Calculated properties

According to DFT-PBEsol, the Al$_{\mathrm{Pb}}$ defect in trigonal PbSi$_{5}$ [P3m1, #156] (1 in 4) has a DOS near E$_{F}$ (about ±0.4 eV) of 0.120 states/eV per atom.

At the MACE-MPA-0 (machine-learned potential) level, monoclinic CaZrCo$_{4}$Si$_{4}$ [C2/m, #12] (remark: without LO-TO splitting) shows a top zone-centre optical mode of 396 cm-1.

At the DFT-PBEsol level, the tetragonal TiNbC$_{2}$(110) surface [P4/mmm, #123] (8.8 Å film) shows a DOS near E$_{F}$ (about ±0.2 eV) of 0.231 states/eV per atom.

At the r2SCAN0+D4 level, monoclinic Al$_{5}$GaNP$_{2}$As$_{3}$ [Cm, #8] shows a theoretical widest DOS gap near the Fermi level E$_{F}$ of 1.628 eV and a theoretical energy separation between the highest filled and lowest empty states of 1.628 eV.

At the DFT-PBE level, the Sb$_{\mathrm{Ge}}$ defect (next to 1 Ge and 3 Sn) in trigonal SnSi$_{2}$Ge$_{3}$ [P3m1, #156] (1 in 12) (remark: doubtful) shows a DOS near E$_{F}$ (about ±0.4 eV) of 0.176 states/eV per atom.

At the PET-MAD-S 1.6 (machine-learned potential) level, tetragonal Ga$_{2}$Te$_{5}$ (digallium pentatelluride) [I4/m, #87] shows a formation energy per atom of -0.31 eV per atom.

According to DFT (LDA), the monoclinic Ga$_{5}$AsSb$_{4}$(010) surface [Cm, #8] (6.4 Å film) has an electron work function of 4.77 eV.

According to DFT-PBE, tetragonal PbTiO3 [P4mm] (remark: doubtful: it relaxed to a cell whose proportions differ from the given one's by over 8%) has a volume of 14.1 Å³ per atom. When it is measured, the volume is 12.67 Å³/atom (158 K, diffraction).

At the DFT-PBEsol level, the (111) surface of vacancy-ordered double perovskite Rb2SnBr6 [Fm-3m] (19.1 Å film) (remark: doubtful: it includes the strain energy of another functional's geometry) shows a surface formation energy of 0.11 J/m2.

At the DFT-PBE level, the rock-salt vanadium monocarbide(001) surface [Fm$\bar{3}$m, #225] (12.5 Å film) shows an electron work function of 4.24 eV. In experiments on VC (Fm-3m), the work function is 3.8 eV.

At the DFT-PBEsol level, the L12 Fe$_{3}$Pd(111) surface (8.6 Å film) (remark: doubtful: it includes the strain energy of another functional's geometry) shows a surface formation energy of 2.17 J/m2.

According to DFT (LDA), the As$_{\mathrm{In}}$[0] defect (site 5 of 5) in trigonal In$_{5}$GaPAs$_{5}$ [P3m1, #156] (36-atom cell, from the pure elements) (remark: doubtful: it includes the strain energy of another functional's geometry) has a defect formation energy of 1.67 eV.

According to DFT-PBE, the Vac$_{\mathrm{Ti}}$[0] defect (next to 2 C and 4 N) in orthorhombic Ti$_{4}$CN$_{3}$ [Cmmm, #65] (32-atom cell) has a DOS near E$_{F}$ (about ±0.4 eV) of 0.308 states/eV per atom.

According to PBEsol+D3(BJ)-ATM, ilmenite-type NaNbO3 [R-3] has a compression modulus of 90 GPa. Measurements on NaNbO3 (Pbcm) find a bulk modulus of 157.5 GPa (298 K).

At the DFT-PBE level, the delafossite LaCuO$_{2}$(11$\bar{2}$0) surface (7.7 Å film) shows an ionization potential (IP) of 3.67 eV.

At the vdW-DF-C09 level, an atomically thin sheet of SnSiS$_{2}$TeSe (remark: doubtful) shows an electron work function of 4.85 eV.